Calculated properties

KSnH (Ama2) was studied in DFT-PBEsol (remark: without LO-TO splitting), where its highest phonon wavenumber at q = 0 (without LO–TO splitting) equals 1469 1/cm.
Ca2AuO2I (R-3m) was studied in DFT-PBEsol (remark: without LO-TO splitting), where its highest phonon wavenumber at q = 0 (without LO–TO splitting) equals 595 1/cm.
Sr2NiO2F2 (I4/mmm) was studied in MACE-MPA-0 (machine-learned potential) (remark: without LO-TO splitting), where its highest phonon wavenumber at q = 0 (without LO–TO splitting) equals 376 1/cm.
Sc2S (P-3m1) was studied in DFT-r2SCAN (remark: without LO-TO splitting), where its highest phonon wavenumber at q = 0 (without LO–TO splitting) equals 335 1/cm.
Within DFT-PBEsol, HfMnAu4 (P4/mmm) (under 8 GPa) (remark: without LO-TO splitting) is found to have a highest phonon wavenumber at q = 0 (without LO–TO splitting) of 207 1/cm.
HgZn3Se2Te2 (R3m) (+2% [1-100] uniaxial strain) was studied in MACE-MPA-0 (machine-learned potential) (remark: without LO-TO splitting), where its highest phonon wavenumber at q = 0 (without LO–TO splitting) equals 202 1/cm.
When Cl (Cmce) at ambient pressure is measured, the highest zone-centre phonon is 540 cm⁻¹ (15 K, Raman spectroscopy). Cl (Cmce) (under 8 GPa) was studied in PET-OMAD-S+D3(BJ) (machine-learned potential) (remark: without LO-TO splitting), where its highest phonon wavenumber at q = 0 (without LO–TO splitting) equals 460 1/cm.
Within DFT-r2SCAN, Ga4AsPSb2 (I-4) (+1.5% strain along [100], no Poisson relaxation) (remark: without LO-TO splitting) is found to have a highest phonon wavenumber at q = 0 (without LO–TO splitting) of 334 1/cm.
Within DFT-PBEsol, PdNiAuIn (Pmmm) (biaxial ε∥ = -3%, (001) plane) (remark: without LO-TO splitting) is found to have a highest phonon wavenumber at q = 0 (without LO–TO splitting) of 225 1/cm.
Within SOGGA11, MgScPdSn (F-43m) (remark: without LO-TO splitting) is found to have a highest phonon wavenumber at q = 0 (without LO–TO splitting) of 208 1/cm.
Within PET-OMAD-S (machine-learned potential), Hf3GaN2 (Immm) (remark: without LO-TO splitting) is found to have a highest phonon wavenumber at q = 0 (without LO–TO splitting) of 521 1/cm.
Within DFT-HSE06, Cd2Hg2ZnS5 (I-4m2) (biaxial ε∥ = -0.5%, (001) plane) (remark: without LO-TO splitting) is found to have a highest phonon wavenumber at q = 0 (without LO–TO splitting) of 301 1/cm.
Within DFT-r2SCAN, Ti3MoCuNi (I4/mmm) (biaxial ε∥ = -1%, (110) plane) (remark: without LO-TO splitting) is found to have a highest phonon wavenumber at q = 0 (without LO–TO splitting) of 297 1/cm.
KNaCdSnS4 (I-4) was studied in vdW-DF-cx (remark: doubtful: it relaxed to a cell whose proportions differ from the given one's by over 8%; without LO-TO splitting), where its highest phonon wavenumber at q = 0 (without LO–TO splitting) equals 344 1/cm.
Within PET-OMat-S (machine-learned potential), MgLa2Ag (Fm-3m) (remark: without LO-TO splitting) is found to have a highest phonon wavenumber at q = 0 (without LO–TO splitting) of 194 1/cm.
Within DFT-PBEsol, HfMo2Si2C5 (R3m) (remark: without LO-TO splitting) is found to have a highest phonon wavenumber at q = 0 (without LO–TO splitting) of 830 1/cm.
In3GaSe2S2 (R3m) (biaxial ε∥ = +2%, (0001) plane) was studied in HSE06+D3(BJ) (remark: without LO-TO splitting), where its highest phonon wavenumber at q = 0 (without LO–TO splitting) equals 289 1/cm.
Hf2S3 (R-3m) was studied in rev-vdW-DF2 (remark: without LO-TO splitting), where its highest phonon wavenumber at q = 0 (without LO–TO splitting) equals 367 1/cm.
Within DFT-r2SCAN, Sr2Sn (Fm-3m) (remark: without LO-TO splitting) is found to have a highest phonon wavenumber at q = 0 (without LO–TO splitting) of 113 1/cm.
Within DFT-PBEsol, Hf2Ti3NbN6 (P-3m1) (remark: without LO-TO splitting) is found to have a highest phonon wavenumber at q = 0 (without LO–TO splitting) of 570 1/cm.
Within PET-MAD-S 1.6 (machine-learned potential), LaAuCdSb2 (P3m1) (in the LaAuZnSb2 lattice) (remark: without LO-TO splitting) is found to have a highest phonon wavenumber at q = 0 (without LO–TO splitting) of 176 1/cm.
Pb3Sn2S3Se2 (R3m) (under 0.5 GPa) was studied in DFT-PBEsol (remark: without LO-TO splitting), where its highest phonon wavenumber at q = 0 (without LO–TO splitting) equals 228 1/cm.
Within PBE0-1/3, GaAl3Sb3As (Pmm2) ((100) plane strained biaxially by +1.5%, remaining dimensions unchanged) (remark: without LO-TO splitting) is found to have a highest phonon wavenumber at q = 0 (without LO–TO splitting) of 347 1/cm.
RbNiAsF6 (P3) (on the lattice of RbNiSbF6) was studied in CHGNet 0.3.0 (machine-learned potential) (remark: without LO-TO splitting), where its highest phonon wavenumber at q = 0 (without LO–TO splitting) equals 430 1/cm.
Within HSE06+D3, SiBr2Cl (C2/m) (under 1.5 GPa) (remark: without LO-TO splitting) is found to have a highest phonon wavenumber at q = 0 (without LO–TO splitting) of 605 1/cm.
Within DFT (LDA), CaLaBiTe (R3m) (remark: without LO-TO splitting) is found to have a highest phonon wavenumber at q = 0 (without LO–TO splitting) of 186 1/cm.
Within rVV10, HfVSe2Te2 (P-3m1) (remark: without LO-TO splitting) is found to have a highest phonon wavenumber at q = 0 (without LO–TO splitting) of 236 1/cm.
HfTiCSb (P-6m2) was studied in PET-OMat-S (machine-learned potential) (remark: without LO-TO splitting), where its highest phonon wavenumber at q = 0 (without LO–TO splitting) equals 560 1/cm.
CaBiSbF8 (Cm) was studied in rVV10 (remark: without LO-TO splitting), where its highest phonon wavenumber at q = 0 (without LO–TO splitting) equals 552 1/cm.
Within DFT-PBEsol, ZrAuAg2 (Pmm2) (remark: without LO-TO splitting) is found to have a highest phonon wavenumber at q = 0 (without LO–TO splitting) of 170 1/cm.
In experiments on Cu2ZnSnSe4 (I-4), the highest zone-centre phonon is 236 cm⁻¹ (powder, Raman). Within GAM, stannite Cu2ZnSnSe4 (remark: without LO-TO splitting) is found to have a highest phonon wavenumber at q = 0 (without LO–TO splitting) of 205 1/cm.
Within DFT-PBEsol, Cd4SSe3 (R3m) (biaxial ε∥ = +2%, (0001) plane) (remark: without LO-TO splitting) is found to have a highest phonon wavenumber at q = 0 (without LO–TO splitting) of 267 1/cm.